{"compound": "Sb2STe2", "system": "sheet, +1.5% in-plane biaxial strain", "method": "PBEsol", "remark": "doubtful: the k-points may have missed a band edge, or a crossing of bands", "calculated VBM–CBM gap [eV]": 0.8}
{"compound": "Na2Li2V5O12", "space_group": "P-3", "method": "PBE+U", "V/N [Å³ per atom]": 11}
{"compound": "MoZrSe4", "space_group": "P-6m2", "system": "under biaxial strain of -1% in the (0001) plane", "method": "GFN1-xTB (tight binding)", "remark": "doubtful: it relaxed to a cell whose proportions differ from the given one's by over 8%", "energy difference ΔE with respect to the unstrained lattice [meV per atom]": 2.029, "average in-plane stress (tensile positive) [GPa]": -1.531}
{"compound": "HfCo2", "space_group": "Fd-3m", "system": "pressure: 3 GPa", "method": "PBE", "calculated VBM–CBM gap [eV]": 0.0}
{"compound": "YRu2P2", "space_group": "I4/mmm", "method": "vdW-DF", "average DOS within approximately ±0.2 eV of the Fermi level [states/eV per atom]": 0.407}
{"compound": "Sr2HfSnO6", "space_group": "P4/m", "method": "PW91", "remark": "doubtful: it includes the strain energy of another functional's geometry", "ΔHf [eV atom⁻¹]": -2.9}
{"compound": "MgZn4S5", "space_group": "Cm", "system": "on the lattice of CdZn4S5", "method": "PBE", "electron effective mass [m_e]": 0.18}
{"compound": "MnZn", "space_group": "Pm-3m", "method": "LDA", "calculated VBM–CBM gap [eV]": 0.0}
{"compound": "Au2AsPO8", "space_group": "C2", "system": "biaxially strained by +1.5% in the (001) plane, cell otherwise fixed", "method": "HSE06@PBE", "calculated Eg^dir [eV]": 3.478}
{"compound": "GeSi3", "space_group": "P-4m2", "system": "-3% biaxial strain in the (001) plane", "method": "GFN1-xTB (tight binding)", "energy difference ΔE with respect to the unstrained lattice [meV per atom]": 16.82, "average in-plane stress (tensile positive) [GPa]": -4.121}
{"compound": "CrTaC2", "space_group": "R-3m", "system": "alternating spin-up and spin-down (0001) planes", "method": "PBEsol", "V/N [Å³ per atom]": 10}
{"compound": "RbYOTe", "space_group": "Pmm2", "system": "-0.75% biaxial strain in the (001) plane", "method": "PBEsol", "distance from Y to its farthest first-shell neighbor [Å]": 2.135, "strain perpendicular to the (001) plane [%]": 1.045}
{"compound": "Li4PbSe2I2", "space_group": "P4/mmm", "method": "PET-MAD-S 1.6 (machine-learned potential)", "remark": "without LO-TO splitting", "top zone-centre optical mode [cm⁻¹]": 417}
{"compound": "SrIn2P2", "space_group": "P63/mmc", "method": "PBEsol", "lattice constant a [Å]": 4.093, "c [Å]": 17.74, "theoretical density [g/cm3]": 4.893, "average nearest-neighbor distance [Å]": 2.705, "distance from strontium to the closest atom in its first coordination shell [Å]": 3.044, "distance from Sr to its farthest first-shell neighbor [Å]": 3.044, "expt.": "a = 4.095, c = 17.812 Å (hexagonal layered, single crystal, quoted from earlier crystal growth work)"}
{"compound": "ScIrSi3", "space_group": "I4mm", "method": "PBE", "average DOS within approximately ±0.2 eV of the Fermi level [states/eV per atom]": 0.319}
{"compound": "CsGaS2-mC16", "system": "under biaxial strain of -2.4% in the (001) plane", "method": "HSE06@PBE", "calculated VBM–CBM gap [eV]": 4.1}